First-principles data

- Cr4AlSnC2 (P-6m2), -1.2% biaxial strain in the (0001) plane: PBE+D2 magnetic moment 0.10 μB per atom
- CsKHfF6 (P3m1): DFT-PBEsol volume 17.7 Å³ per atom
- Mo3Mn3B4 (Pm): DFT-PBE magnetic moment 0.00 μB per atom
- MgCd2ZnTe4 (Cm), +1.5% shear strain between [100] and [010]: DFT-r2SCAN hole mass (harmonic mean over directions) 0.281 m_e, energy relative to the unstrained cell 0.283 meV/atom, shear stress 0.180 GPa
- RuNiGe2 (Pmc21), under biaxial strain of +1.2% in the (001) plane: PET-OMat-S (machine-learned potential) energy relative to the unstrained cell 2.678 meV/atom, mean in-plane stress, positive in tension 2.490 GPa
- fcc iridium: DFT-PBEsol density of states within about 0.2 eV of the Fermi level 0.889 states/eV per atom, mean Fermi velocity 8.091 10⁵ m/s, shear modulus (Hill average) 244.0 GPa, Young's modulus (Hill average) 605.2 GPa, elastic constant C11 645.1 GPa, elastic constant C12 259.2 GPa; vs lab value: shear modulus = 209.6 GPa (polycrystal, 293 K), Young's modulus = 527 GPa (dynamic), C11 = 609 GPa, C12 = 242 GPa (single crystal, 300 K)
- LiInNCl (R3m): PBE+D3(BJ) formation energy -0.72 eV per atom
- Hf2ZrO6 (P-3m1): DFT-PBEsol hole mass (harmonic mean over directions) 0.703 m_e
- Ir2AgCuAl12 (P3m1): WC (remark: doubtful: it includes the strain energy of another functional's geometry) formation energy -0.27 eV per atom
- ZrCo6Ge3Si3 (P-6m2), uniaxial strain ε = +1.6% along [1-100]: DFT-r2SCAN lattice constant a 5.004 Å, lattice constant c 7.527 Å, density 7.673 g/cm³, mean distance to the nearest neighbour 2.371 Å, shortest distance from Zr to its first shell of neighbours 2.567 Å, longest distance from Zr to its first shell of neighbours 3.115 Å
- FeCo3 (Pm-3m): DFT-PBE (remark: without LO-TO splitting) highest zone-center phonon 290 cm⁻¹
- boron phosphide (P-6m2): DFT (LDA) bulk modulus 75 GPa; vs lab value: BP (F-43m): bulk modulus = 173 GPa
- BiSi3 (Im-3m), ε_biax = +2% in the (001) plane, all other strains zero: DFT-PBEsol density of states within about 0.2 eV of the Fermi level 0.557 states/eV per atom, energy relative to the unstrained cell 10.27 meV/atom, mean in-plane stress, positive in tension 3.945 GPa
- zirconium titanate (R-3m): GLLB-SC calculated smallest direct gap 3.717 eV; vs lab value: ZrTiO4 (alloy, Pbcn): band gap = 3.65 eV (diffuse reflectance at room temperature)
- TaVCSi (R3m): LDA (VWN) density of states within about 0.2 eV of the Fermi level 0.904 states/eV per atom, mean Fermi velocity 3.481 10⁵ m/s
- Pt2GeSi (P21/m): DFT-PBE lattice constant a 5.733 Å, lattice constant b 3.676 Å, lattice constant c 6.133 Å, density 12.61 g/cm³, mean distance to the nearest neighbour 2.459 Å, β of the conventional cell 90.31 °
- Sn2ZrTiO6 (Pmm2): DFT-PBE hole mass (harmonic mean over directions) 0.546 m_e
- AgYF2I2 (R3m): SevenNet-l3i5+D3(BJ) (machine-learned potential) formation energy -2.11 eV per atom
- LiMnSeTe (Cm), uniaxial strain ε = +1.5% along [100]: PET-OMat-S (machine-learned potential) volume 26.2 Å³ per atom
- Sn3GeO8 (Pmmm): BLYP electron effective mass 0.16 electron masses
- AlYSc2O6 (R32): SevenNet-l3i5+D3(BJ) (machine-learned potential) elastic constant C11 270.0 GPa, elastic constant C12 173.5 GPa, elastic constant C13 75.59 GPa, elastic constant C33 180.5 GPa, elastic constant C44 -34.07 GPa
- Sr2AgAuAs2 (P-6m2): PET-OMat-S (machine-learned potential) volume 25.5 Å³ per atom
- TaNbSi2 (R-3m): DFT-PBEsol density of states within about 0.2 eV of the Fermi level 0.635 states/eV per atom
- rock-salt lanthanum monotelluride (Fm-3m): SevenNet-l3i5 (machine-learned potential) bulk modulus 53 GPa; vs lab value: bulk modulus = 60.6 GPa
- tantalum disulfide, isolated sheet: PBEsol+SOC calculated band gap 0.00 eV
- Bi2TeSe (P3m1), uniaxial strain ε = -1.5% along [1-100]: GFN1-xTB (tight binding) energy relative to the unstrained cell 0.785 meV/atom, uniaxial stress, positive in tension -0.579 GPa
- Sn3Ge3N8 (C2): DFT-PBE calculated smallest direct gap 0.505 eV
- Na2ZrWS4 (P-6m2), +1% biaxial strain in the (11-20) plane: DFT-PBE strain normal to the (11-20) plane -1.054 %
- IrCo5 (C2/m), +1.5% uniaxial strain along [100]: DFT-PBEsol longest distance from Ir to its first shell of neighbours 2.547 Å, mean transverse strain -0.324 %
- SnGeSi2O8 (Cmm2): SevenNet-0+D3(BJ) (machine-learned potential) volume 9.4 Å³ per atom
- calcium telluride (P63/mmc): MACE-MPA-0 (machine-learned potential) bulk modulus 28 GPa; vs lab value: CaTe (NaCl type, Fm-3m): bulk modulus = 42 GPa (mean cation polyhedral modulus, equals crystal's by symmetry)
- PbMg3S4 (R3m), at a pressure of 2 GPa: BLYP electron effective mass 0.83 electron masses